Computed values

PET-MAD-S 1.6 (machine-learned potential) predicts that trigonal Al₄AsPSb₂ (P3m1) has a compression modulus of 61 GPa.

DFT-PBEsol predicts that MnCoPt4Al2 (R-3m) has a density of 14.10 g cm⁻³, an average nearest-neighbor distance of 2.601 Å, a lattice parameter a of 4.288 Å, a lattice constant c of 21.03 Å and a ⟨dNN⟩ (Co site, 14-fold coordination) of 2.788 Å.

DFT (r2SCAN) gives a sheet of PbO (+2.4% uniaxial strain in its plane, at right angles to a shortest lattice vector, other dimensions held) a me* of 0.44 m₀.

DFT-PBEsol predicts that monoclinic Ni₃Pt (P2/m) (P = 12 GPa) has a density of states within about 0.2 eV of the Fermi energy of 1.432 states/eV per atom, an average vF of 2.695 10⁵ m/s, a DOS spin polarization near EF of -47.56 % and a largest local magnetic moment (spin contribution) of 0.667 μB.

DFT-PBE predicts that orthorhombic GeO₄Sn (Cmmm) (-2% isotropic strain within the (001) plane) (remark: doubtful) has a min. optical phonon freq. at Γ (imag. as negative) of 109.1 cm⁻¹.

When Te (P3121) is measured, the band gap is 0.33 eV. HSE06@PBE predicts that t-tellurium has a calculated band gap of 0.57 eV.

MACE-MPA-0 (machine-learned potential) gives wurtzite aluminium nitride (-0.5% isotropic strain within the (0001) plane) a min. optical phonon freq. at Γ (imag. as negative) of 221.6 cm⁻¹.

DFT-PBE gives rhombohedral AlGa₂LuO₆ (R3) (uniaxial strain ε = -1% along [0001]) a volume of 10.5 Å^3/atom.

DFT (LDA) predicts that orthorhombic AsGaInSb (Pmm2) (remark: without LO-TO splitting) has a highest-frequency Γ mode without LO–TO splitting of 230 cm⁻¹.

revPBE predicts that rock salt hafnium monoboride (Fm3̄m) has a density of states within about 0.2 eV of the Fermi energy of 0.563 states/eV per atom and an average vF of 6.706 10⁵ m/s.

DFT-PBEsol predicts that rhombohedral ScAlO₃ (scandium orthoaluminate) (R3c) (+0.8% isotropic strain within the (0001) plane) has a strain along the (0001) plane normal of -0.619 %.

PET-OMAD-S (machine-learned potential) predicts that tetragonal AgW₄ (I4/m) has a single-crystal elastic constant C44 of 121.3 GPa, a Poisson's ratio (Hill) of 0.357, a longitudinal wave velocity of the polycrystalline aggregate of 4.544 km s⁻¹, a shear sound speed (polycrystalline) of 2.143 km s⁻¹ and a Debye temperature ΘD from the average sound velocity of 285.2 K.

DFT (r2SCAN) predicts that monoclinic BaFeO₄V (Cm) has a largest local magnetic moment (spin contribution) of 3.860 μB.

DFT (r2SCAN) gives monoclinic GeIr₂Pt₂Si₃ (Pm) (uniaxial strain ε = +1% along [100]) a maximum distance from Ir to its first-shell neighbors of 3.076 Å and a mean transverse normal strain of -0.268 %.

SevenNet-l3i5 (machine-learned potential) gives orthorhombic BiSbO₄ (bismuth antimonate) (Cmmm) a compression modulus of 139 GPa.

DFT-PBE gives orthorhombic CSi₃ (Pmn2₁) a volume of 14.9 Å^3/atom.

PBE+D3(BJ) predicts that NbWS4 (Cm) (+1.2% biaxial strain in the (100) plane) has a maximum distance from S to its first-shell neighbors of 2.477 Å and a strain along the (100) plane normal of -0.353 %.

SevenNet-l3i5 (machine-learned potential) predicts that YCd4PO4 (P4/mmm) has a compression modulus of 94 GPa.

TPSS gives monoclinic C₅Nb₂Ta₃ (C2/m) (remark: doubtful: it includes the strain energy of another functional's geometry) a formation energy of -0.70 eV atom⁻¹.

PBEsol+D3 predicts that hexagonal MgS (magnesium sulphide) (P6₃mc) (uniaxial strain ε = -0.5% along [11̄00]) has a me* of 0.25 m₀.

HSE06@PBE gives orthorhombic BiO₆Pb₂Ta (Pmm2) a calculated band gap of 2.31 eV.

PET-OMAD-S (machine-learned potential) gives tetragonal HgPb₃S₅Sn (I4mm) (remark: without LO-TO splitting) a highest-frequency Γ mode without LO–TO splitting of 260 cm⁻¹.

DFT-PBE gives hexagonal NiSb (nickel monoantimonide) (P6₃/mmc) (B4-type starting model) a density of states within about 0.2 eV of the Fermi energy of 0.746 states/eV per atom, an average vF of 5.332 10⁵ m/s and an energy relative to the P63/mmc phase of 312.9 meV atom⁻¹.

hybrid DFT (HSE06) predicts that monoclinic Bi₂MgO₆Sn (Cm) (remark: doubtful: the step to a band edge, which was taken from another method's bands, may not hold here) has a calculated band gap of 4.08 eV.